CHGNet 0.3.0 (machine-learned potential) predicts that CaF2-type CoSi2 (-1.2% [111] uniaxial strain) has a cell volume per atom of 12.8 Å^3/atom. Experiment gives unstrained CoSi2 (Fm-3m) a volume of 12.87 Å³/atom (diffraction).

PBEsol gives N5Nb3V2 (space group I4/mmm, #139) ((001) biaxial strain, ε = -0.5%) a cell volume per atom of 9.7 Å^3/atom.

PET-OMAD-S (machine-learned potential) predicts that PtSi (space group Pmmn, #59) (pressurized to 8 GPa) has a cell volume per atom of 13.9 Å^3/atom. Measurements on PtSi (Pnma) at ambient pressure find a volume of 14.95 Å³/atom (diffraction).

PBE predicts that In2N4ScY (space group Fmmm, #69) has a cell volume per atom of 13.1 Å^3/atom.

PBEsol predicts that B2 PtTi has a cell volume per atom of 15.5 Å^3/atom. When PtTi (Pm-3m) is measured, the volume is 16.26 Å³/atom (diffraction).

MACE-MPA-0 (machine-learned potential) predicts that cinnabar-type HgSe ((10-10) biaxial strain, ε = +4.5%) has a cell volume per atom of 30.2 Å^3/atom. When unstrained HgSe (F-43m) is measured, the volume is 27.98 Å³/atom (diffraction).

GFN1-xTB (tight binding) gives Ti4CN3 (space group C2/m) (+2.25% biaxial strain in the (001) plane) a cell volume per atom of 9.6 Å^3/atom.

PET-MAD-S 1.6+D3(BJ) (machine-learned potential) predicts that Rb4TiPtCl12 (space group P-3m1) has a cell volume per atom of 26.7 Å^3/atom.

SevenNet-0 (machine-learned potential) predicts that HfNb2O10Zr2 (space group R-3m, #166) ((0001) biaxial strain, ε = +2%) has a cell volume per atom of 11.1 Å^3/atom.

MACE-MPA-0 (machine-learned potential) predicts that Al3CdGaO8Zn (space group R3m, #160) ((0001) biaxial strain, ε = +0.75%) has a cell volume per atom of 10.7 Å^3/atom.

PBEsol predicts that N4Ti3Zr (space group Pm-3m, #221) (+2% [001] uniaxial strain) has a cell volume per atom of 10.2 Å^3/atom.

PET-OMAD-S (machine-learned potential) predicts that CdNa2Se4Sn (space group C2/m, #12) ((010) biaxial strain, ε = -1.5%) has a cell volume per atom of 23.4 Å^3/atom.